{"compound": "D019 Fe3Ga", "space_group": "P63/mmc", "method": "LDA", "magnetization M [μB/atom]": 1.31}
{"compound": "tetragonal ReAg8", "space_group": "I4/mmm", "method": "AM05", "magnetization M [μB/atom]": 0.24}
{"compound": "rhombohedral YMn2Cu", "space_group": "R3m", "system": "on the lattice of YMn2Zn", "method": "AM05", "remark": "doubtful: a missing or small moment may come from starting with too little spin, or none", "magnetization M [μB/atom]": 0.00}
{"compound": "tetragonal SrHfCoAs2", "space_group": "I-4m2", "method": "GGA-PBEsol", "magnetization M [μB/atom]": 0.18}
{"compound": "CuSeO3", "space_group": "P-1", "system": "at 8 GPa", "method": "HSE06+D3(BJ)", "remark": "not the ground state", "magnetization M [μB/atom]": 0.20, "experiment": "CuSeO3 (Pnma) at ambient pressure: saturation moment per atom 0.14 μB (powder, magnetometry)"}
{"compound": "monoclinic Ca2CoNi2", "space_group": "C2/m", "method": "GGA-PBEsol", "remark": "not the ground state", "magnetization M [μB/atom]": 0.00}
{"compound": "rhombohedral PtNi3O6", "space_group": "R3", "system": "+2% biaxial strain in the (0001) plane", "method": "AM05", "magnetization M [μB/atom]": 0.00}
{"compound": "rhombohedral GdGa3O6", "space_group": "R3", "method": "PBEsol+SOC", "magnetization M [μB/atom]": 0.70}
{"compound": "cubic LaFeO3", "method": "r2SCAN+rVV10", "magnetization M [μB/atom]": 0.83, "experiment": "LaFeO3 (orthorhombic perovskite, Pnma): saturation moment per atom 0.0088 μB (single crystal, in a saturating field, weak ferromagnetic moment of canted antiferromagnet)"}
{"compound": "orthorhombic MnAu5", "space_group": "Cmmm", "method": "GGA-PBEsol", "magnetization M [μB/atom]": 0.71}
{"compound": "wolframite-type NiWO4", "system": "+2% biaxial strain in the (001) plane, other dimensions held", "method": "r2SCAN+rVV10", "remark": "not the ground state", "magnetization M [μB/atom]": 0.33}
{"compound": "CoMoF6", "space_group": "R-3", "method": "GGA-PBEsol", "remark": "not the ground state", "magnetization M [μB/atom]": 0.56}
{"compound": "VHfS4", "space_group": "P-6m2", "method": "AM05+SOC", "magnetization M [μB/atom]": 0.12}
{"compound": "tetragonal Mn2FeGa", "space_group": "P4/mmm", "method": "LDA (VWN)", "magnetization M [μB/atom]": 1.35, "experiment": "Mn2FeGa (tetragonal Heusler (D0_22-type), I4/mmm): saturation moment per atom 0.1775 μB (5 K, magnetometry)"}
{"compound": "trigonal LiMn3S4F2", "space_group": "P-3m1", "method": "PBEsol+SOC", "magnetization M [μB/atom]": 1.19}
{"compound": "tetragonal MgFePt2", "space_group": "P4/mmm", "method": "PBEsol+SOC", "magnetization M [μB/atom]": 0.87}
{"compound": "rhombohedral GdOF", "method": "WC", "magnetization M [μB/atom]": 2.33}
{"compound": "Sc6CoO12", "space_group": "R-3", "method": "HSE06", "magnetization M [μB/atom]": 0.16}
{"compound": "tetragonal CaCrMnP2", "space_group": "I-4m2", "system": "-1.5% biaxial strain in the (100) plane", "method": "vdW-DF2", "magnetization M [μB/atom]": 0.60}
{"compound": "trigonal SrMgCo2Si2", "space_group": "P-3m1", "method": "r2SCAN+rVV10", "magnetization M [μB/atom]": 0.18}
{"compound": "cubic CrFeCoSi", "space_group": "F-43m", "method": "GGA-PBEsol", "magnetization M [μB/atom]": 0.75, "experiment": "CrFeCoSi (alloy, Fm-3m): saturation moment per atom 0.705 μB (saturation magnetization)"}
{"compound": "orthorhombic CoGe2", "space_group": "Pnnm", "system": "on the lattice of IrGe2", "method": "r²SCAN", "magnetization M [μB/atom]": 0.31}
{"compound": "rhombohedral GdYIr3Ga", "space_group": "R3m", "system": "at 12 GPa", "method": "GGA-PBEsol", "magnetization M [μB/atom]": 1.17}
{"compound": "tetragonal ScTiS", "space_group": "P4/nmm", "method": "GGA-PBEsol", "magnetization M [μB/atom]": 0.08}
{"compound": "monoclinic TiVS3Se", "space_group": "Cm", "method": "rVV10", "magnetization M [μB/atom]": 0.17}
{"compound": "L12 PtNi3", "space_group": "Pm-3m", "method": "LDA", "magnetization M [μB/atom]": 0.46, "experiment": "saturation moment per atom 0.38 μB (Cu3Au type (L1_2), ordered, annealed, ordered; extrapolated to 0 K)"}
{"compound": "hexagonal AgCuFe2O4", "space_group": "P-6m2", "method": "optB86b-vdW", "magnetization M [μB/atom]": 0.25}
{"compound": "CaFe2Si2", "space_group": "I4/mmm", "system": "+2% uniaxial strain along [100], other dimensions held", "method": "TPSS", "magnetization M [μB/atom]": 0.64}
{"compound": "tetragonal Mg2LiNi", "space_group": "P4/mmm", "system": "on the lattice of Mg2PdNi", "method": "HSE06", "magnetization M [μB/atom]": 0.04}
{"compound": "Ni2Au", "space_group": "I4/mmm", "method": "r²SCAN", "magnetization M [μB/atom]": 0.46}
{"compound": "orthorhombic CuRhF4", "space_group": "Cmmm", "method": "HSE06+D3(BJ)", "remark": "doubtful", "magnetization M [μB/atom]": 0.00}
{"compound": "monoclinic Cr2GaC", "space_group": "C2/m", "method": "LDA", "magnetization M [μB/atom]": 0.41}